First-principles data

## Ga$_{2}$PbS$_{2}$Se$_{2}$ [Cccm, No. 66]
LDA results
remark: doubtful: it includes the strain energy of another functional's geometry
heat of formation: -0.63 eV atom⁻¹

## intermetallic BaYAg$_{4}$ [C2/m, No. 12]
r2SCAN+SOC results
N(E) within ~0.4 eV of E$_{F}$: 0.582 states/eV per atom

## YAlN$_{2}$ (yttrium aluminum nitride) [P3m1, No. 156]
PET-OMat-S (machine-learned potential) results
frequency of the lowest Γ-point optical mode (negative values denote imaginary frequencies): 170.8 cm-1
orientation-averaged phonon thermal conductivity at room temperature: 14.72 W/(m·K)
κ$_{L}$ perpendicular to c at room temperature: 15.67 W/(m·K)
c-axis lattice thermal conductivity at room temperature: 12.81 W/(m·K)
average lattice thermal conductivity of the isotopically pure crystal at room temperature: 14.72 W/(m·K)

## YPdP (yttrium palladium phosphide) [P6$_{3}$/mmc, No. 194], +2% (0001) biaxial strain
PET-OMat-S (machine-learned potential) results
strain-induced change in total energy: 11.54 meV per atom
average in-plane normal stress (+ tensile, − compressive): 4.912 GPa

## GaHBr [C2/m]
WC results
heat of formation: -0.41 eV atom⁻¹

## K2InI5 [C2]
PET-MAD-S 1.6 (machine-learned potential) results
remark: without LO-TO splitting
highest-frequency Γ mode without LO–TO splitting: 178 cm-1

## intermetallic ScRhNiCd [F-43m, No. 216]
PET-OMat-S (machine-learned potential) results
frequency of the lowest Γ-point optical mode (negative values denote imaginary frequencies): 139.4 cm-1

## Ca$_{2}$BiBr (calcium bismuth bromide) [R-3m, No. 166]
MS0 results
volume: 33.5 A^3/atom

## K$_{2}$HgSnSe$_{4}$ (potassium mercury tin selenide) [I-42m, No. 121]
PBEsol+D3(BJ) results
volume: 25.8 A^3/atom
lab value: volume 28.27 Å³/atom (diffraction)

## AgAlTe2 [P42/m]
r2SCAN results
heat of formation: -0.36 eV atom⁻¹

## intermetallic ZrNbWPd [Immm, No. 71], under uniaxial strain of +2% in the [010] direction
PBEsol results
remark: without LO-TO splitting
highest-frequency Γ mode without LO–TO splitting: 244 cm-1

## Ti$_{2}$PtNiSi$_{2}$ (titanium platinum nickel silicide) [Pmn2$_{1}$, No. 31], lattice parameters set to Ti$_{2}$PtPdSi$_{2}$ values
r2SCAN results
mean distance to the closest neighbouring atom: 2.485 Å
average distance from the Ni site to its 12 nearest neighbors: 2.730 Å

## ZrO2 [P42/nmc]
PBEsol results
frequency of the lowest Γ-point optical mode (negative values denote imaginary frequencies): 117.7 cm-1
orientation-averaged phonon thermal conductivity at room temperature: 5.631 W/(m·K)
c-axis lattice thermal conductivity at room temperature: 4.426 W/(m·K)
average lattice thermal conductivity of the isotopically pure crystal at room temperature: 5.652 W/(m·K)
lab value: thermal conductivity 2.5 W/(m K) (tetragonal, ceramic, 293 K, Y2O3-stabilised (Y-TZP)), thermal conductivity 2.3 W/(m K) (TZP ceramic)

## ordered RbBr$_{0.2}$I$_{0.8}$ [I4/mmm, No. 139]
rSCAN results
calculated lowest direct bandgap: 4.300 eV

## LiAuH2 [R-3m], -2% uniaxial strain along [11-20]
PBEsol+D3 results
frequency of the lowest Γ-point optical mode (negative values denote imaginary frequencies): 266.6 cm-1

## Ti3Au [P4/mmm], +1% biaxial strain in the (001) plane
WC results
calculated bandgap: 0.00 eV
lab value: unstrained Ti3Au (A15, Pm-3n): band gap 0 eV (a metal, no gap)